Simulation summary

Compound & Symmetry & Case & experiment & Method & Result \\
\hline
orthorhombic K2ZnTe2 & No. 72 & - & - & r2SCAN+rVV10 & V/N 35 A^3/atom \\
cubic NiAs2 & No. 225 & - & - & GGA-PBEsol & net spin moment 0.0 Bohr magnetons per atom \\
trigonal Cs2TeO3 & No. 147 & - & - & r²SCAN & formation energy -1.6 eV atom⁻¹ \\
cubic Li2AuAl & No. 216 & - & - & GGA-PBEsol & electron-phonon resistivity at 300 K 7 μΩ cm \\
beta-GaSe & P63/mmc & carriers: electrons & - & full matrix elements in PBEsol, on HSE06's bands & μn computed using full matrix elements 470 cm2/V·s \\
RbAu(IO3)4 & P1 & - & - & r²SCAN & formation energy -0.5 eV atom⁻¹ \\
monoclinic YSbO4 & No. 13 & - & - & HSE & V/N 13 A^3/atom \\
filled skutterudite LaRu4P12 & - & - & bulk modulus 172 GPa (filled skutterudite) & PBEsol, Reuss's bound at 300 K & BR (300 K, PBEsol) 173.2 GPa \\
KCaIrH6 & F-43m & - & - & vdW-DF3-opt2 & formation energy -0.5 eV atom⁻¹ \\
tetragonal LaTc2Si2B & No. 123 & - & - & PBEsol, at 300 K with vibrations & vibrationally corrected PBEsol equilibrium volume at room temperature 15.89 A^3/atom \\
rhombohedral CsSnF3 & No. 161 & - & - & r2SCAN+rVV10 & formation energy -2.7 eV atom⁻¹ \\
trigonal MoSiN2S & No. 156 & - & - & r²SCAN & formation energy -1.0 eV atom⁻¹ \\
cubic Mg3NF3 & No. 221 & - & - & HSE & calculated minimum direct band gap 5.36 eV \\
monoclinic Li2VO3 & No. 12 & - & - & r2SCAN+U & V/N 9 A^3/atom \\
tetragonal BaPt2P2 & No. 139 & wavelength: 633, thickness: 10 & - & GGA-PBEsol & C*ab 3; flat-surface solar absorptance 47 %; daylight transmission through a film of thickness 10 nm 51 %; width of the photon-energy range with indefinite permittivity 0.00 eV \\
rhombohedral Cs2KWO3F3 & No. 160 & - & - & r²SCAN & net spin moment 0.0 Bohr magnetons per atom \\
LiDyTi2O6 & R3 & - & - & r²SCAN & hydrostatic piezoelectric coefficient dh 18.4 pC/N; algebraically smallest principal piezoelectric strain constant under a polar-axis field 0.0 pC/N; maximum shear-mode piezoelectric charge coefficient 150.4 pC/N; largest squared coupling factor of the thickness-shear mode 61.3 % \\
tetragonal Li2Hg3 & No. 127 & wavelength: 300, thickness: 10 & - & PBEsol, from the optical spectrum & plasma frequency of the conduction electrons 6.27 eV \\
tetragonal CsAlH4 & No. 141 & - & - & r2SCAN+rVV10 & calculated energy band gap 4.5 eV \\
LuPt2Si & Pnma & - & - & r²SCAN & rms Fermi velocity 4.29 10⁵ m/s \\
Y2(CO3)2(SO4) & C2/c & - & - & r²SCAN & calculated energy band gap 5.5 eV \\
monoclinic TaO(PO4) & No. 9 & - & TaO(PO4) (P21/c): volume 14.08 Å³/atom (diffraction) & r²SCAN & V/N 13 A^3/atom \\
tetragonal NaIn2Sn & No. 123 & - & - & r2SCAN, from the Fermi surface & mean plasma frequency 7.89 eV \\
K3MoO3(PO4) & C2/m & - & - & r²SCAN & formation energy -2.4 eV atom⁻¹ \\